First-principles data

ZrFe2P2 (space group No. 139) / DFT (r2SCAN) / magnetic moment: 0.0 μB/atom
perovskite CaZrS3 (space group Pnma) / DFT (r2SCAN) / computed E_g (direct): 1.55 eV
Rb2HgTeO4 (space group No. 123) / r2SCAN+rVV10 / volume per atom: 19 Å^3/atom
RbBe2F5 (space group P321) / r2SCAN0 / computed E_gap: 10.6 eV
AlCrF6 (space group No. 74) / DFT (r2SCAN) / formation enthalpy: -3.5 eV per atom
RbI (space group P63/mmc) / DFT (r2SCAN) / computed E_g (direct): 4.28 eV [measured: RbI (rocksalt, Fm-3m): band gap 6.1 eV]
SrCd(CO3)2 (space group No. 148) / DFT (r2SCAN) / density: 4.13 g/cm³ / ΔE vs. competing phases: 26 meV per atom / cohesive energy per atom: 5.47 eV per atom
Ba2Pb (space group No. 225) / DFT (PBE) / magnetic moment: 0.0 μB/atom
Bi2InO4Cl (space group No. 123) / DFT (r2SCAN) / magnetic moment: 0.0 μB/atom
URuGe (space group No. 62) / DFT (r2SCAN) / volume per atom: 19 Å^3/atom
perovskite CaSnO3 / DFT (PBE) / volume per atom: 13 Å^3/atom [measured: volume 12.42 Å³/atom (diffraction)]
CsHgCoF6 (space group No. 119) / r2SCAN+U / computed E_gap: 2.0 eV
K2NaMnH5 (space group No. 140) / DFT (r2SCAN) / formation enthalpy: -0.2 eV per atom
Ni2Mn3O8 (space group P-1) / r2SCAN+U / volume per atom: 10 Å^3/atom
NaCdSbS3 (space group C2/c) / DFT (r2SCAN) / density: 4.15 g/cm³ / ΔE vs. competing phases: 10 meV per atom / cohesive energy per atom: 3.06 eV per atom [measured: NaCdSbS3 (monoclinic): density 4.23 g/cm³ (X-ray density)]
CsSn2I5 (space group No. 140) / r2SCAN+rVV10 / density: 5.15 g/cm³ / ΔE vs. competing phases: 6 meV per atom / cohesive energy per atom: 2.73 eV per atom
Li5V3Te7O30 (space group P1) / r2SCAN+U / formation enthalpy: -1.6 eV per atom
RhSn2 (space group No. 140) / DFT (PBE) / formation enthalpy: -0.4 eV per atom
KTiTe (space group No. 129) / r2SCAN+rVV10 / formation enthalpy: -0.7 eV per atom
BaHgIn3 (space group No. 107) / DFT (r2SCAN) / magnetic moment: 0.0 μB/atom
TaSCl (space group P31m) / r2SCAN+rVV10 / formation enthalpy: -1.3 eV per atom
GdYZr3N5 (space group No. 160) / DFT (r2SCAN) / density: 7.49 g/cm³ / cohesive energy per atom: 6.82 eV per atom / Fermi-level density of states: 0.28 per eV per atom
Ta2NbO6 (space group No. 71) / DFT (r2SCAN) / computed E_g (direct): 1.35 eV
calcite CaCO3 (space group R-3c) / DFT (r2SCAN) / Young's modulus (Y): 89 GPa [measured: Young's modulus 88.3 GPa (polycrystal, pressed powder compact, 8 um particles, extrapolated to zero porosity, beam bending)]
Mn2P3 (space group No. 54), double counting: fixed, kelvin: 600 / PBEsol+DMFT at 600 K with a fixed double counting / magnetic-ion PDOS normalized to the total DOS at the poorer DMFT gap edge (0 when the gap is absent or determined by a wide band): 0.0 %
Zn3Mn5O12 (space group No. 1) / DFT (PBE) / volume per atom: 10 Å^3/atom
MgRuGe (space group No. 129) / DFT (PBE) / computed E_gap: 0.0 eV
La2MnGaO6 (space group No. 14), double counting: following, kelvin: 600 / PBEsol+DMFT at 600 K, paramagnetic / DMFT band gap in the paramagnetic phase: 1.1 eV / maximum single-axis long-lived local moment of the paramagnetic phase from DMFT: 3.9 Bohr magnetons / largest single-axis instantaneous local moment from dynamical mean-field theory: 3.97 Bohr magnetons
K2HfZr3O9 (space group No. 11) / DFT (r2SCAN) / density: 4.91 g/cm³ / cohesive energy per atom: 6.70 eV per atom
Cs3Ni2Cl7 (space group No. 65) / r2SCAN+U / magnetic moment: 0.0 μB/atom
BaCu5CdP2 (space group No. 123) / DFT (r2SCAN) / volume per atom: 17 Å^3/atom
LiPbOBr (space group No. 62) / hybrid DFT (HSE06) / computed E_g (direct): 3.36 eV